Calculated properties

Compound & Space group & System & Theory & Remark & Average volume per atom [Å³/atom] & measured \\
\hline
ordered In$_{0.25}$Al$_{0.75}$As$_{0.5}$Sb$_{0.5}$ & #160 & -3% (0001) biaxial strain & r2SCAN meta-GGA & - & 26.3 & - \\
Al$_{2}$CuAuSe$_{4}$ & #82 & - & r²SCAN+D3(BJ) & - & 22.5 & - \\
HfNCl & R-3m & - & HSE06 hybrid DFT & - & 18.9 & - \\
WRu2Si & P4/mmm & - & DFT-LDA & - & 13.2 & - \\
BiBr3 & C2/m & +1% biaxial strain in the (001) plane & DFT-LDA & - & 31.5 & unstrained BiBr3 (C2/m): volume 36.37 Å³/atom (diffraction) \\
PbHf$_{3}$O$_{8}$ & #121 & - & SevenNet-l3i5 (machine-learned potential) & - & 11.7 & - \\
10H-SiC & #156 & +0.5% [0001] uniaxial strain & DFT (PBEsol) & - & 10.4 & unstrained SiC (P3m1): volume 10.34 Å³/atom (diffraction) \\
NaO$_{2}$Cl & #15 & - & MACE-MPA-0 (machine-learned potential) & - & 15.9 & - \\
Cu$_{2}$MgSiSeTe$_{3}$ & #8 & - & DFT-LDA & - & 24.9 & - \\
TeSeO$_{6}$ & #148 & - & DFT (PBEsol) & - & 10.6 & - \\
AlB$_{3}$N$_{4}$ & #215 & - & PET-OMAD-S (machine-learned potential) & - & 7.0 & - \\
CdSr$_{2}$O$_{3}$ & #44 & - & OFR2 & - & 15.7 & - \\
Zn$_{4}$CdMgSe$_{2}$Te$_{4}$ & #21 & - & DFT-LDA & - & 27.2 & - \\
PtTiZr & #107 & - & PET-OMat-S (machine-learned potential) & - & 18.1 & - \\
Al$_{8}$CoFeCr$_{2}$ & #139 & - & AM05 & not the ground state & 13.1 & - \\
WN & Pm-3m & - & DFT (PBEsol) & - & 11.4 & WN (P-6m2): volume 10.23 Å³/atom (diffraction) \\
ordered ZnTe$_{0.875}$S$_{0.125}$ & #156 & - & r2SCAN meta-GGA & - & 27.3 & - \\
Bi$_{2}$SrO$_{4}$ & #12 & +0.75% (100) biaxial strain & PET-OMAD-S+D3(BJ) (machine-learned potential) & - & 16.7 & - \\
Hf2ZrCN2 & P3m1 & +3% uniaxial strain along [11-20] & HSE06 hybrid DFT & - & 12.2 & - \\
ordered Si$_{0.5}$Sn$_{0.5}$ & #186 & at 1 GPa & PET-MAD-S 1.6+D3(BJ) (machine-learned potential) & - & 26.6 & - \\
LaNi2As2 & I4/mmm & +1.5% biaxial strain in the (001) plane & HSE06 hybrid DFT & - & 17.2 & - \\
ordered LuW$_{0.5}$Mo$_{0.5}$ & #99 & - & DFT-LDA & - & 20.0 & - \\
Al$_{3}$Fe$_{2}$Mn & #123 & at 4 GPa & PET-OMat-S (machine-learned potential) & - & 11.9 & - \\
ordered GaP$_{0.5}$As$_{0.25}$Sb$_{0.25}$ & #115 & - & GFN1-xTB (tight binding) & - & 24.3 & - \\